DFT results

* lithium zinc niobium oxide (LiZnNb3O9) (space group P3c1, #158): hybrid DFT (HSE06) calculated minimum direct energy gap 4.63 eV
* aluminum uranium oxide (Al2UO6) (space group P-31m, #162): DFT (r2SCAN) calculated minimum direct energy gap 1.69 eV
* cesium copper palladium sulfide (Cs3CuPdS4) (space group Cmc21, #36): r2SCANh calculated minimum direct energy gap 1.32 eV, ρ 4.13 g/cm^3
* LiGeBr3 (space group R3c): r2SCAN+rVV10 calculated minimum direct energy gap 3.04 eV
* zirconium(IV) selenide (space group R-3m, #166): HSE06+D3 calculated minimum direct energy gap 1.75 eV, ρ 5.61 g/cm^3, energy above the convex hull of competing phases 19 meV/atom; vs lab value: ZrSe2 (P-3m1): smallest direct gap 1.61 eV, density 5.47 g/cm³
* Cs2TlSbCl6 (space group Fm-3m, #225): hybrid DFT (HSE06) calculated minimum direct energy gap 2.25 eV, ρ 3.59 g/cm^3, energy above the convex hull of competing phases 14 meV/atom
* ThPCl (space group P4/nmm, #129): DFT (r2SCAN) calculated minimum direct energy gap 1.41 eV
* strontium nickel oxide (SrNiO2) (space group Fd-3m, #227): r2SCAN+U calculated minimum direct energy gap 3.36 eV
* Hg3BO3 (space group R-3c, #167): hybrid DFT (HSE06) calculated minimum direct energy gap 3.75 eV
* demicheleite-(Br) (bismuth sulfide bromide): hybrid DFT (HSE06) calculated minimum direct energy gap 2.82 eV; vs lab value: BiSBr (Pnma): smallest direct gap 2.03 eV (film, photothermal deflection spectroscopy)
* Be(NO3)2 (space group I-42d, #122): hybrid DFT (HSE06) calculated minimum direct energy gap 5.77 eV
* Ba2BiTaO6 (space group I4/m): hybrid DFT (HSE06) calculated minimum direct energy gap 3.77 eV; vs lab value: Ba2BiTaO6 (R-3): band gap 3.2 eV (film, 40 nm, optical absorption)
* potassium hexafluoroarsenate(V) (space group R-3, #148): hybrid DFT (HSE06) calculated minimum direct energy gap 8.24 eV
* Tl2SeS2 (space group Imm2, #44): DFT (r2SCAN) calculated minimum direct energy gap 0.68 eV
* tungsten molybdenum selenide (WMoSe4) (space group Pmma, #51): hybrid DFT (HSE06) calculated minimum direct energy gap 1.76 eV; vs lab value: WMoSe4 (alloy, P63/mmc): smallest direct gap 1.6 eV (80 K, reflectance)
* rubidium lithium oxide (RbLi3O2) (space group C2/m, #12): hybrid DFT (HSE06) calculated minimum direct energy gap 4.76 eV
* BeI2Cl4 (space group P-4, #81): hybrid DFT (HSE06) calculated minimum direct energy gap 3.23 eV
* thallium cadmium selenide (Tl2CdSe2) (space group I-42d, #122): hybrid DFT (HSE06) calculated minimum direct energy gap 1.37 eV
* orthorhombic tin(II) selenide (space group Pnma, #62): hybrid DFT (HSE06) calculated minimum direct energy gap 1.02 eV; vs lab value: smallest direct gap 1.2 eV (orthorhombic, 300 K)
* lithium strontium tantalum oxide (Li2SrTa2O7) (space group I4/mmm, #139): hybrid DFT (HSE06) calculated minimum direct energy gap 4.16 eV; vs lab value: Li2SrTa2O7 (Cmcm): optical gap 3.9 eV (roughly, at an unstated temperature, by diffuse reflectance, on a powder)
* K2CaTiO4 (space group I-4): DFT (r2SCAN) calculated minimum direct energy gap 4.37 eV
* NaBeH3 (space group Pnma): hybrid DFT (HSE06) calculated minimum direct energy gap 5.11 eV, ρ 1.13 g/cm^3, energy above the convex hull of competing phases 10 meV/atom
* magnesium vanadium nitride (Mg2VN3) (space group Cmc21, #36): hybrid DFT (HSE06) calculated minimum direct energy gap 3.43 eV
* Na3BiMg2O6 (space group C2/m): hybrid DFT (HSE06) calculated minimum direct energy gap 3.77 eV
* rubidium lithium gallium oxide (Rb2Li3GaO4) (space group Ibam, #72): DFT (r2SCAN) calculated minimum direct energy gap 4.52 eV
* monoclinic Berthollet's salt: hybrid DFT (HSE06) calculated minimum direct energy gap 7.14 eV; vs lab value: band gap 8.0 eV (reflection and photoemission yield spectra)
* KNaPb2O3 (space group R32): DFT (r2SCAN) calculated minimum direct energy gap 2.65 eV
* Al2O2Se (space group Cmc21, #36): hybrid DFT (HSE06) calculated minimum direct energy gap 3.06 eV
* alpha-LiAlO2 (space group R-3m): DFT (r2SCAN) calculated minimum direct energy gap 7.55 eV
* Na4CdP2 (space group R-3m): hybrid DFT (HSE06) calculated minimum direct energy gap 1.62 eV
* Si2TeS3 (space group C2, #5): hybrid DFT (HSE06) calculated minimum direct energy gap 3.11 eV
* P5S (space group Pm, #6): hybrid DFT (HSE06) calculated minimum direct energy gap 1.22 eV